First-principles data

With PBEsol, we obtain for Ga2B3N5 (No. 8) (under biaxial strain of -0.75% in the (010) plane) (remark: doubtful) an orientationally averaged effective hole mass (harmonic average) of 0.650 m_0.
With HSE06, we obtain for InHf3P (No. 63) (uniaxial strain ∥ [010]: +0.8%) a theoretical energy gap of 0.00 eV.
With r2SCAN, we obtain for Hf4TeSe3 (No. 5) (under biaxial strain of +0.8% in the (010) plane) a lattice parameter along the a axis of 5.144 Å, a cell length b of 12.41 Å, a c lattice constant of 5.142 Å, a crystallographic density Dx of 10.91 g cm⁻³, a mean NN distance of 2.734 Å and a shortest Se nearest-neighbour distance of 2.712 Å.
With MACE-MPA-0 (machine-learned potential), we obtain for Cu5Ag (No. 164) (remark: without LO-TO splitting) a highest-frequency Γ mode without LO–TO splitting of 234 cm-1.
Calculations on Zn3CdO4 (No. 115) (under biaxial strain of -1.5% in the (001) plane) with HSE06 yield a (001) out-of-plane strain of 2.213 %.
Calculations on NiCoPt (No. 156) with PBEsol yield a DOS near EF (about ±0.2 eV) of 1.087 states/eV per atom, a spin polarization around the Fermi energy of -65.73 % and a highest spin moment of any atom of 1.949 μ_B.
With r2SCAN, we obtain for Mn2V2C3 (No. 12) a crystallographic density Dx of 5.889 g cm⁻³, a mean NN distance of 1.997 Å, a lattice parameter along the a axis of 9.747 Å, a cell length b of 2.925 Å, a c lattice constant of 4.984 Å and a β angle of the conventional unit cell of 100.5 deg.
With PBEsol, we obtain for Co9AgCu2 (P-1) a longest Ag–X distance (X = first-shell neighbor) of 2.578 Å.
Calculations on MoSr3O6 (No. 14) with r2SCAN yield a formation energy per atom of -2.90 eV per atom.
With r2SCAN, we obtain for Ni4SiGe3 (Pm) (-1.5% biaxial strain in the (010) plane) (remark: doubtful) a total energy per atom referenced to zero strain of 3.963 meV per atom.
With PBEsol, we obtain for LiCe2OsO6 (P21/c) an atomic volume of 11.4 A^3/atom.
Calculations on CrW4Nb5 (No. 123) with N12 yield a theoretical energy gap of 0.00 eV.
With MACE-MPA-0 (machine-learned potential), we obtain for PtPdCo (No. 44) an atomic volume of 14.2 A^3/atom.
Calculations on 36H-silicon carbide (under biaxial strain of -0.75% in the (0001) plane) with r²SCAN+D3(BJ) yield a theoretical energy gap of 2.16 eV. Experiment gives unstrained SiC (phase not stated) a band gap of 2.3 eV (298 K, one of two polymorphs).
With MACE-MPA-0 (machine-learned potential), we obtain for Ag2AuPd (No. 164) a wavenumber of the lowest-lying optical phonon at the Brillouin zone centre (negative if imaginary) of 87.02 cm-1.
Calculations on CaMn2O3 (Cmmm) with LDA yield a net spin moment of 1.23 μB/atom.
With CHGNet 0.3.0 (machine-learned potential), we obtain for Fe2PtNi5 (Cmmm) an atomic volume of 11.6 A^3/atom.
Calculations on NbSiSe (P4/nmm) (-1.6% biaxial strain in the (001) plane) with rev-vdW-DF2 yield a DOS near EF (about ±0.2 eV) of 0.447 states/eV per atom, a total energy per atom referenced to zero strain of 7.924 meV per atom and an average in-plane stress (tensile positive) of -4.369 GPa.
With CHGNet 0.3.0 (machine-learned potential), we obtain for B6As5Sb (No. 8) an atomic volume of 14.8 A^3/atom.
Calculations on Sn3PdAu3 (No. 148) with r2SCAN yield a DOS near EF (about ±0.4 eV) of 0.374 states/eV per atom.
Calculations on Ni5Fe2Nb (No. 139) with r2SCAN yield a theoretical energy gap of 0.00 eV.
Calculations on Sn4GaMg3 (No. 47) (under biaxial strain of +0.5% in the (001) plane) with r2SCAN yield a DOS near EF (about ±0.2 eV) of 0.401 states/eV per atom.
With PET-OMat-S (machine-learned potential), we obtain for PtTi4Hf2Sb (No. 6) (remark: without LO-TO splitting) a highest-frequency Γ mode without LO–TO splitting of 300 cm-1.
With r2SCAN, we obtain for wolframite indium tantalate (No. 13) a conduction-band effective mass of 1.05 m_0.
Calculations on La3Si2C2 (No. 139) with PBEsol (remark: without LO-TO splitting) yield a highest-frequency Γ mode without LO–TO splitting of 746 cm-1.
Calculations on TaTi3CN (No. 38) with MACE-MPA-0 (machine-learned potential) yield a formation energy per atom of -0.96 eV per atom.
With PET-MAD-S 1.6 (machine-learned potential), we obtain for HgAg2SiSe2Te2 (No. 6) a VRH shear modulus G of 13.07 GPa, a VRH Young's modulus of 35.51 GPa, a max. Γ phonon freq. (computed cell) of 392.5 cm-1, a total energy with respect to the Fmm2-ordered phase of -0.624 meV per atom, an isotropic Poisson ratio (VRH) of 0.359 and a longitudinal wave velocity of the polycrystalline aggregate of 3.086 km s⁻¹.
Calculations on Mg2NaCsP2 (No. 99) with mTASK yield a theoretical lowest direct bandgap of 3.491 eV.
With r2SCAN, we obtain for orthorhombic inverse perovskite Sr3SiO (under biaxial strain of +2.4% in the (001) plane) a lattice parameter along the a axis of 7.324 Å, a cell length b of 10.35 Å, a c lattice constant of 7.025 Å, a crystallographic density Dx of 3.828 g cm⁻³, a mean NN distance of 2.706 Å and a shortest Si nearest-neighbour distance of 3.200 Å. Experiment gives Sr3SiO (Pnma) a = 7.117, b = 10.074, c = 7.125 Å (diffraction, on the paper's own axes).
Calculations on Ni3Ca2As (No. 166) with LDA (remark: doubtful: it includes the strain energy of another functional's geometry) yield a formation energy per atom of -0.43 eV per atom.
With HISS, we obtain for SnCu2Te3 (No. 44) (+1.5% (010) biaxial strain, out-of-plane dimension fixed) (remark: doubtful) a theoretical lowest direct bandgap of 0.554 eV.
Calculations on CoScC2 (No. 129) with PBEsol+DMFT yield a long-time d-shell moment in the paramagnet (maximum over sites) of 0.071 μ_B, a largest instantaneous d-shell magnetic moment of 1.417 μ_B and a quasiparticle mass enhancement factor m*/mb of 1.189.